{"formula": "ScFe3Si2(102)", "sg": "Pmmn", "xc": "r²SCAN", "surface energy per unit area [J/m^2]": 2.12}
{"formula": "Mg3MoO6", "sg": "R-3", "xc": "an independent-particle absorption spectrum (r²SCAN, shifted to HSE06's gap)", "calculated blueshift of the optical absorption onset from the electronic band gap [eV]": 0.12}
{"formula": "huntite-type LaSc3(BO3)4", "xc": "r²SCAN", "total magnetic moment per atom [μ_B/atom]": 0.00}
{"formula": "Sr3Fe2O5", "sg": "Immm", "xc": "r²SCAN", "largest site-resolved magnetic moment [μB]": 3.30, "net magnetization [T]": 0.00, "energy of the lowest non-ferromagnetic order relative to the ferromagnetic state [meV per magnetic atom]": -122, "lab value": "ordered moment 2.76 μB (for Fe, at 1.4 K, by neutron diffraction, on a powder)"}